Computed values

rhombohedral AuInSe<sub>2</sub> in R-3m | RPA@r2SCAN | ΔE<sub>f</sub>: -0.4 eV atom⁻¹
4Hb-TaSe2 in P63/mmc, +2.4% biaxial strain in the (10-10) plane | rev-vdW-DF2 | average DOS within approximately ±0.4 eV of the Fermi level: 0.565 states/eV per atom | E(ε) − E(0): 6.785 meV/atom | average in-plane stress (σ<sub>xx</sub> + σ<sub>yy</sub>)/2 (tensile > 0): 2.051 GPa
tetragonal GeS<sub>2</sub> in P4<sub>2</sub>/nmc | DFT-LDA | G<sub>VRH</sub>: 21.25 GPa | Hill-averaged Young's modulus: 54.36 GPa | elastic constant C<sub>11</sub>: 161.7 GPa | elastic constant C<sub>12</sub>: 2.46 GPa | elastic constant C<sub>13</sub>: 19.84 GPa; vs lab value: GeS2 (amorphous): shear modulus 8.9 GPa, Young's modulus 20 GPa
trigonal MgYRh<sub>2</sub>Ga<sub>2</sub> in P-3m1 | GGA-PBEsol | ΔE<sub>f</sub>: -0.7 eV atom⁻¹
trigonal Mo<sub>2</sub>Ir<sub>3</sub> in P3m1, under 12 GPa | GGA-PBEsol | average DOS within approximately ±0.2 eV of the Fermi level: 0.778 states/eV per atom
hexagonal UIrAl in P-62m | HSE | magnetic moment: 0.7 Bohr magnetons per atom; vs lab value: saturation moment per atom 0.32 μB (magnetization)
Sc5Ga3N8 in C222 | mBEEF | hole eff. mass (directional harmonic avg.): 0.490 mₑ
Heusler ZrCo<sub>2</sub>Sn | DFT-LDA (remark: doubtful: it includes the strain energy of another functional's geometry) | ΔE<sub>f</sub>: -0.4 eV atom⁻¹
monoclinic In<sub>3</sub>AsSb<sub>2</sub> in Cm | GGA-PBEsol | ΔE<sub>f</sub>: 0.0 eV atom⁻¹
tetragonal CaNi<sub>2</sub>AlSi in I-4m2 | MACE-MPA-0 (machine-learned potential) | bulk modulus B<sub>0</sub>: 81 GPa
tetragonal Co<sub>2</sub>B in I4/mcm, -1% uniaxial deformation along [110] | GGA-PBEsol | average DOS within approximately ±0.2 eV of the Fermi level: 1.020 states/eV per atom | spin polarisation in the vicinity of the Fermi level: -48.59 % | maximum atom-resolved spin moment: 0.968 μ_B | E(ε) − E(0): 0.758 meV/atom | uniaxial stress σ (positive in tension): -3.300 GPa; vs lab value: unstrained Co2B (tetragonal CuAl2-type, I4/mcm): ordered moment 0.8 μB (for Co)
tetragonal Mg<sub>4</sub>ZrAg<sub>5</sub> in P4/mmm, -1% (110) biaxial strain | r²SCAN | atomic volume: 18 A^3/atom
tetragonal Sc<sub>5</sub>Pt<sub>4</sub>Sn in P4/mmm, uniaxial strain ∥ [100]: +2.4%, transverse dimensions constant | r²SCAN (remark: doubtful) | E(ε) − E(0): 4.264 meV/atom
monoclinic La<sub>2</sub>YIn<sub>3</sub>S<sub>6</sub> in C2/m | SCAN | electron effective mass: 0.83 mₑ
tetragonal HfZrNb<sub>2</sub>Ga<sub>2</sub> in P4/mmm | DFT-LDA (remark: doubtful: it includes the strain energy of another functional's geometry) | ΔE<sub>f</sub>: -0.4 eV atom⁻¹
TiCo5 in F-43m | GGA-PBEsol (remark: doubtful) | elastic constant C<sub>44</sub>: 111.5 GPa | maximum atom-resolved spin moment: 1.677 μ_B | Poisson's ratio (Voigt–Reuss–Hill average): 0.298 | aggregate compressional wave velocity V<sub>P</sub>: 6.399 km/s | v<sub>t</sub> (polycrystal): 3.435 km/s | θ<sub>D</sub> from elastic constants: 507.5 K